Simulation summary

- hcp scandium: DFT-LDA volume per atom 22.5 Å^3/atom; vs measured: volume = 24.81 Å³/atom (diffraction)
- PbHg₂ZnS₄ (R3m, No. 160): HSE06 hybrid DFT volume per atom 26.4 Å^3/atom
- BaLa₂O₂ (I4/mmm, No. 139), biaxially strained by +1% in the (110) plane: optPBE-vdW volume per atom 34.8 Å^3/atom
- MgHgZnS₃ (P3m1, No. 156): PET-OMAD-S+D3(BJ) (machine-learned potential) volume per atom 21.6 Å^3/atom